When neutral H in an interstitial position in CaLa₂Se₄ (P2/m) (28-atom supercell, elemental reference states) is calculated with HSE06 (remark: doubtful: it includes the strain energy of another functional's geometry), the defect formation energy is 1.4 eV.
We ran r2SCAN on MgBePbGeP₄ (I-4) and found that its volume is 21 Å³/atom.
When a neutral Fe vacancy (14-fold site) in TiTa2Fe3 (P4/mmm) (24-atom cell) is calculated with r2SCAN (remark: doubtful), the mean outward shift of the defect site's first shell of neighbours is -0.017 Å and the largest shift of a host atom is 0.052 Å.
We ran PBEsol on a Sb-for-Nb substitution (site 5 of 5) in Nb₅CrCN₅ (Pm) (site fraction 1/10) (remark: not the ground state) and found that its density of states within about 0.4 eV of the Fermi level is 0.410 states/eV per atom, its spin polarisation near the Fermi level is 10.01 %, its net spin moment of the cell is 5.42 μB and its largest spin moment on one atom is 2.450 μB.
We ran r2SCAN on the (001) surface plane of Ir₂Ni (Pnma) (d_slab = 7.9 Å) and found that its surface energy is 2.6 J/m2.
When the (110) surface plane of MgCo₅Ga₄ (P4/mmm) (d_slab = 8.1 Å) is calculated with HSE06 (remark: doubtful), the work function is 4.2 eV.
When an As-for-Se substitution (site 3 of 3) in Si₂SSe₃ (Cm) (site fraction 1/18) is calculated with rVV10, the net spin moment of the cell is 1 μB and the largest spin moment on one atom is 0.334 μB.
When a (110)-cut slab of TaNbVW (≈11 Å thick, Nb → Hf substitution at the outermost Nb sites) is calculated with SCAN+rVV10, the work function is 4.7 eV.
When the (10-10) surface plane of Pd₂NiSb₆ (P-31m) (d_slab = 5.7 Å) is calculated with PBEsol, the surface energy is 0.8 J/m2.
We ran HSEsol on ZrMn₆Ge₆ (P6/mmm) (remark: doubtful: the cell isn't fully relaxed) and found that its density of states within about 0.4 eV of the Fermi level is 0.492 states/eV per atom, its spin polarisation near the Fermi level is -24.19 % and its largest spin moment on one atom is 3.284 μB. When it is measured, the ordered moment is 2.06 μB (for Mn, 300 K, neutron powder diffraction).
We ran HSE06 on Fr₂NiH₄ (I4/mmm) and found that its lattice constant a is 6.367 Å, its lattice constant c is 8.506 Å, its density is 4.901 g/cm³, its mean distance to the nearest neighbour is 2.007 Å and its mean distance from H to its nearest neighbour is 1.539 Å.
When Zn substituting for Mg in Sr2Mg2SiGe (P4mm) (1 in 8) is calculated with r2SCAN, the density of states within about 0.4 eV of the Fermi level is 0.096 states/eV per atom.